When magnesium hafnate (#161) is calculated with DFT-r2SCAN, the cell volume per atom is 11.4 Å³/atom. We ran DFT-r2SCAN on Hf3Ge2 (#127) and found that its cell volume per atom is 18.7 Å³/atom. When Cu2SmSi2 (#139) is calculated with DFT-r2SCAN, the cell volume per atom is 16.0 Å³/atom. We ran DFT-r2SCAN on Ta5Sr2O9 (#123) and found that its cell volume per atom is 12.9 Å³/atom. When AgZn2GaSe4 (I-42m) is calculated with DFT-HSE06, the cell volume per atom is 24.1 Å³/atom. When Al9Ni4Y11 (#65) is calculated with DFT-r2SCAN, the cell volume per atom is 21.6 Å³/atom. When Bi3Te2S2 (#12) is calculated with DFT-r2SCAN, the cell volume per atom is 33.7 Å³/atom. We ran DFT-r2SCAN on ZnHgTeS (#160) and found that its cell volume per atom is 27.1 Å³/atom. We ran DFT-r2SCAN on KAlO2 (Fd-3m) and found that its cell volume per atom is 15.9 Å³/atom. Measurements on KAlO2 (Pbca) find a volume of 14.35 Å³/atom (diffraction). When HoFeCo (Imma) is calculated with r2SCAN+rVV10, the cell volume per atom is 15.6 Å³/atom. When PrSeBr (#14) is calculated with r2SCAN+rVV10, the cell volume per atom is 31.1 Å³/atom. When scheelite-type NaTcO4 (I41/a) is calculated with DFT-r2SCAN, the cell volume per atom is 13.6 Å³/atom. We ran DFT-r2SCAN on Li3Ni2Al3 (P-62m) and found that its cell volume per atom is 13.7 Å³/atom. We ran HSEsol on Ge2Te3 (#15) and found that its cell volume per atom is 33.6 Å³/atom. When Sc4Te4Se (#12) is calculated with r2SCAN+rVV10, the cell volume per atom is 26.0 Å³/atom. We ran DFT-r2SCAN on VCa2O3 (#164) and found that its cell volume per atom is 12.2 Å³/atom. We ran DFT-r2SCAN on PtY6S5 (#12) and found that its cell volume per atom is 21.9 Å³/atom. We ran DFT-HSE06 on ordered Mg0.5Hg0.5O (#166) and found that its cell volume per atom is 11.7 Å³/atom. When Al2GaP3 (#156) is calculated with DFT-r2SCAN, the cell volume per atom is 20.4 Å³/atom. We ran DFT-r2SCAN on CuGeAsTe (Pmn21) and found that its cell volume per atom is 24.4 Å³/atom. When Hf2Sc3N4 (#12) is calculated with DFT-r2SCAN, the cell volume per atom is 12.8 Å³/atom. We ran DFT-r2SCAN on LaNi2Rh3 (P6/mmm) and found that its cell volume per atom is 16.0 Å³/atom. We ran DFT-r2SCAN on NaSr7 (Fm-3m) and found that its cell volume per atom is 54.9 Å³/atom. We ran DFT-r2SCAN on InZr3N (#221) and found that its cell volume per atom is 18.3 Å³/atom.